Calculated properties

compound; space group; system; measured; method; remark; result
Cd5Se3Te2; R3m; +0.75% uniaxial strain along [0001]; -; N12; -; "E_strain 0.222 meV per atom; uniaxial tensile stress (negative in compression) 0.430 GPa"
wurtzite-derived ZnSiN2; -; (001) plane strained biaxially by +0.5%; -; r²SCAN+D3(BJ); -; cell volume per atom 10.2 A^3/atom
SrInZn2Ga; Imm2; -; -; PET-OMAD-S (machine-learned potential); -; ΔEf -0.34 eV per atom
IrCoGe4; P4/mmm; -; -; PBEsol; -; DOS near EF (about ±0.4 eV) 0.438 states/eV per atom
rhombohedral ordered ZnGa1.5Al0.5O4; R-3m, no. 166; +3% equibiaxial strain in (0001), other strain components zero; -; PBEsol; without LO-TO splitting; top zone-centre optical mode 644 cm⁻¹
cubic Ca1 Si1 Sr1; F-43m, no. 216; -; Ca1 Si1 Sr1 (Pnma): volume 30.63 Å³/atom (diffraction); r²SCAN; -; cell volume per atom 33.9 A^3/atom
tetragonal Nb2 Pd1 Pt1; I4/mmm, no. 139; -; -; PET-OMat-S (machine-learned potential); -; lowest zone-center optical phonon frequency (negative if imaginary) 113.5 cm⁻¹
tetragonal B3 N4 Sc1; P-4m2, no. 115; cell parameters taken from AlB3N4; -; PET-OMat-S (machine-learned potential); without LO-TO splitting; top zone-centre optical mode 1157 cm⁻¹
MgYIr4; F-43m; -; -; PBEsol; -; ΔEf -0.50 eV per atom
monoclinic ordered Cs0.25Rb0.25K0.5CdAs; C2/m, no. 12; -; -; HSE06; -; "reciprocal of the direction-averaged inverse hole effective mass 0.082 m_0; E_mix (ref. RbKCd2As2 and CsKCd2As2, both P-3m1) 2.418 meV per atom"
orthorhombic ordered Ga0.5Al0.5BAs2; Amm2, no. 38; -; -; optB86b-vdW; -; cell volume per atom 18.3 A^3/atom
monoclinic Cl4 Ga1 Mo1 O1; C2, no. 5; -; -; r²SCAN+rVV10; -; cell volume per atom 22.7 A^3/atom
tetragonal Co1 Hf1 Rh2; P4/mmm, no. 123; -; -; r²SCAN; -; ΔEf -0.63 eV per atom
orthorhombic ordered K0.75Na0.25Cl; Cmmm, no. 65; -; -; mTASK; -; calculated lowest direct bandgap 10.40 eV
hexagonal Ag1 Cu1 Ga2 O4; P-6m2, no. 187; -; -; MACE-MPA-0 (machine-learned potential); -; "elastic modulus C44 26.18 GPa; Hill-averaged Poisson ratio 0.327"
hexagonal ordered Sn0.5Ge0.5; P63mc, no. 186; -0.5% [0001] uniaxial strain; -; HSEsol; -; DOS near EF (about ±0.2 eV) 0.011 states/eV per atom
monoclinic Sc6 Si1 Sn2 Te3; C2/m, no. 12; pressurized to 1.5 GPa; -; HSE06; -; calculated electronic band gap 0.00 eV
Ba5Sb3P; Cmc21; -; -; r²SCAN; -; "volumetric mass density 5.031 g/cm³; mean NN distance 3.286 angstrom; lattice constant a 17.72 angstrom; b-axis length 8.960 angstrom; unit-cell parameter c 9.005 angstrom; average P nearest-neighbor distance 2.638 angstrom"
L12 HfIr3; -; pressurized to 2 GPa; HfIr3 (Pm-3m) at ambient pressure: volume 15.13 Å³/atom (diffraction); PBEsol; -; cell volume per atom 15.0 A^3/atom
Ba2GeSiN4; I-4; -; -; MACE-MPA-0+D3(BJ) (machine-learned potential); -; cell volume per atom 15.0 A^3/atom
tetragonal In2 Pb1 Sn1; I-4m2, no. 119; -; -; r²SCAN+rVV10; -; DOS near EF (about ±0.2 eV) 0.517 states/eV per atom
rhombohedral S2 V1; R-3m, no. 166; (0001) plane strained biaxially by +1.6%; -; HSE06+D3(BJ); -; calculated electronic band gap 0.00 eV
La2CF2; P-3m1; -; -; rMGGAC; -; electron effective mass m* 0.68 m_0
trigonal Hf1 Pt1 Se6 Zr1; P3m1, no. 156; (0001) plane strained biaxially by -0.5%; -; r²SCAN+rVV10; -; "lattice constant a 3.726 angstrom; unit-cell parameter c 17.93 angstrom; volumetric mass density 7.228 g/cm³; mean NN distance 2.619 angstrom; shortest Hf nearest-neighbour distance 2.663 angstrom; first-shell Hf bond distance (max.) 2.664 angstrom"